compound & space group & case & theory & remark & result & experiment \\
\hline
C15 Ni$_{2}$Gd & - & - & LDA & - & magnetic moment per atom 0.00 Bohr magnetons per atom & saturation moment per atom 2.206 μB (polycrystal, 5 K, magnetisation isotherm) \\
MnCdSe$_{2}$ & Cm, No. 8 & +2.25% axial strain along [001] at fixed cross-section & PBEsol & - & average electron effective mass 0.15 m0 & - \\
CaF2 & Pmc21 & +3.38% shear strain between [100] and [010] & PBE & - & static dielectric constant κ 9.2 & unstrained CaF2 (fluorite, Fm-3m): static permittivity 6.61 (at radio frequencies) \\
Hg3S2Se & Cm & - & MACE-MPA-0 (machine-learned potential) & - & arithmetic mean of the Voigt and Reuss shear moduli 13.40 GPa; Hill Young's modulus E$_{H}$ 36.53 GPa; isotropic Poisson ratio (VRH) 0.363; polycrystalline longitudinal sound velocity 2.929 km s⁻¹; polycrystalline transverse sound velocity 1.359 km s⁻¹; Debye temperature Θ$_{D}$ from the average sound velocity 149.3 K & - \\
VNbSe4 & Cmmm & - & PBE & doubtful: it includes the strain energy of another functional's geometry & enthalpy of formation -0.58 eV atom⁻¹ & - \\
ordered Ga$_{0.5}$Al$_{0.5}$N & P3m1, No. 156 & (0001) biaxial strain, ε = -1.6% & HSE06@PBE & - & calculated energy band gap 3.99 eV & - \\
ordered Hf$_{0.5}$Zr$_{0.5}$O$_{2}$ & Pmmn, No. 59 & (001) biaxial strain, ε = +0.75% & r²SCAN & - & strain energy per atom 2.131 meV per atom; half-trace of the in-plane stress tensor (compression negative) 4.434 GPa & - \\
C14 Laves phase Fe$_{2}$Ti & - & (0001) biaxial strain, ε = -2.4% & r²SCAN & doubtful & calculated energy band gap 0.00 eV & - \\
AlSc$_{2}$N$_{3}$ & C2/m, No. 12 & -3% uniaxial strain parallel to [100] & PBEsol & - & atomic volume 10.2 Å3/atom & - \\
cubic NbSrO$_{3}$ & - & - & PBE & - & density of states within about 0.2 eV of the Fermi energy 0.247 states/eV per atom & - \\
Ta$_{2}$NbTiSi$_{8}$ & C222, No. 21 & (010) biaxial strain, ε = -2.4% & PBE & - & calculated energy band gap 0.00 eV & - \\
ordered Ge$_{0.5}$Si$_{0.5}$C & R3m, No. 160 & lattice parameters set to SnSiC$_{2}$ values & r²SCAN & - & calculated minimum direct energy gap 3.051 eV & - \\
CrPSe4 & - & sheet, +6% biaxial strain in its plane & PBEsol & - & magnetic moment per atom 0.50 Bohr magnetons per atom & - \\
ordered CdIn$_{1.5}$Al$_{0.5}$O$_{4}$ & R$\bar{3}$m, No. 166 & - & PW91 & doubtful: it includes the strain energy of another functional's geometry & enthalpy of formation -1.69 eV atom⁻¹ & - \\
V$_{3}$Bi$_{3}$N$_{8}$ & Pm, No. 6 & - & PBE & doubtful: the k-points may have missed a band edge, or a crossing of bands & calculated energy band gap 0.76 eV & - \\
SiGe3 & P3m1 & +3% biaxial strain in the (0001) plane & B3LYP & doubtful: the step to a band edge, which was taken from another method's bands, may not hold here & calculated minimum direct energy gap 0.292 eV & - \\
Sn2TiN2O & I4/mmm & - & SevenNet-l3i5 (machine-learned potential) & - & lowest ω$_{opt}$(Γ) (< 0 if imaginary) -79.67 cm⁻¹ & - \\
FeCoMnNi & Pmmm & +2% uniaxial strain along [100] & PBE & - & density of states within about 0.2 eV of the Fermi energy 1.349 states/eV per atom; mean Fermi velocity ⟨v$_{F}$⟩ 2.579 10⁵ m/s; spin polarization around the Fermi energy 37.89 %; highest spin magnetic moment among all atomic sites 1.698 μ_B & - \\
CdBe$_{4}$S$_{5}$ & I$\bar{4}$m2, No. 119 & - & SevenNet-0 (machine-learned potential) & without LO-TO splitting & maximum zone-center phonon frequency (no LO-TO splitting) 597 cm⁻¹ & - \\
CsCl-type CdTm & - & - & r²SCAN & - & atomic volume 25.9 Å3/atom & volume 24.21 Å³/atom (diffraction) \\
ordered In$_{0.25}$Al$_{0.75}$As & Pm, No. 6 & - & r²SCAN & - & calculated minimum direct energy gap 1.717 eV & - \\
ordered In$_{0.75}$Ga$_{0.25}$P & Pmm2, No. 25 & lattice parameters set to In$_{3}$GaAs$_{4}$ values & HSE06 & - & calculated energy band gap 0.98 eV & In0.75Ga0.25P (P63mc): band gap 1.6 eV (nanostructure, 10 K, photoluminescence assigned to band-to-band emission) \\
KNaMnF4 & I4mm & - & r²SCAN & - & magnetic moment per atom 0.00 Bohr magnetons per atom & - \\
NdLaK$_{2}$O$_{4}$ & I$\bar{4}$m2, No. 119 & - & PBEsol & - & magnetic moment per atom 0.38 Bohr magnetons per atom & - \\